r²SCAN+D3(BJ) predicts that SbO2IF8 in P21/c (remark: doubtful) has an average volume per atom of 14 Å3/atom. As measured, SbO2IF8 (P21/c) has a volume of 14.60 Å³/atom (diffraction).
SOGGA11 gives CdZnSSe in P2/m an average volume per atom of 20 Å3/atom.
DFT (PBEsol) predicts that Hf₃TiBi₂As₂ in P-3m1 (P-3m1 atomic arrangement with 50% mixed pairs) has an average volume per atom of 21 Å3/atom.
DFT-LDA predicts that HfNi2Sb in Fm-3m has an average volume per atom of 15 Å3/atom.
r2SCAN meta-GGA predicts that Cd₄Cu₂S₅O in C2/m (remark: doubtful: it relaxed to a cell whose proportions differ from the given one's by over 8%) has an average volume per atom of 19 Å3/atom.
DFT (PBEsol) predicts that Ba₃V₂O₇ in I4/mmm ((110)-layered antiferromagnetic order) (remark: doubtful: a label or description may not fit the structure that was computed) has an average volume per atom of 13 Å3/atom.
r2SCAN meta-GGA predicts that CaFeRhP₂ in F222 (I-4m2 ordering) has an average volume per atom of 15 Å3/atom.
r2SCAN meta-GGA gives BaVO₃ in Pm-3m an average volume per atom of 12 Å3/atom.
DFT (PBEsol) gives NaInGa₄Se₈ in P-42m an average volume per atom of 27 Å3/atom.
DFT (PBEsol) gives CsICl₆ in R-3 an average volume per atom of 30 Å3/atom.
WC gives Na₂AgF₃ in P-3m1 an average volume per atom of 13 Å3/atom.
MACE-MPA-0 (machine-learned potential) gives Ba₃SrTi₄O₁₀ in I4/mmm an average volume per atom of 15 Å3/atom.
DFT (PBEsol) gives Mn3Co4 in I4/mmm an average volume per atom of 11 Å3/atom.
r2SCAN meta-GGA gives V₃FeAl₂C₂ in P3m1 (+1% (0001) biaxial strain) an average volume per atom of 12 Å3/atom.
DFT (PBEsol) gives Ru₃Cu₄Co in Amm2 (remark: doubtful: it relaxed to a cell whose proportions differ from the given one's by over 8%) an average volume per atom of 12 Å3/atom.
DFT (PBEsol) predicts that VMnAl₂ in P4/mmm (-3% (001) biaxial strain) has an average volume per atom of 13 Å3/atom.
DFT (PBEsol) predicts that BaGa₂HfO₆ in R-3 has an average volume per atom of 15 Å3/atom.
r2SCAN meta-GGA gives Ba₂Ni₃P₃ in Immm an average volume per atom of 21 Å3/atom.
HSE06+D3(BJ) gives coronene (C₂₄H₁₂) (at 1 GPa) an average volume per atom of 9 Å3/atom. Experiment gives C24H12 (P21/c) at ambient pressure a volume of 9.85 Å³/atom (diffraction).
MS2 predicts that LaCdIn2Al4 in P4/mmm (+3% uniaxial strain along [110]) has an average volume per atom of 23 Å3/atom.
DFT (PBEsol) predicts that TaFe₆In in P4/mmm has an average volume per atom of 13 Å3/atom.
DFT (PBEsol) predicts that AuCdGa₂ in Cmcm has an average volume per atom of 19 Å3/atom.
r2SCAN meta-GGA gives Tl2Ti2O7 in C2/m an average volume per atom of 15 Å3/atom.
HSE03 gives Ti₄W₅ in P-3m1 (-1% (10-10) biaxial strain) an average volume per atom of 16 Å3/atom.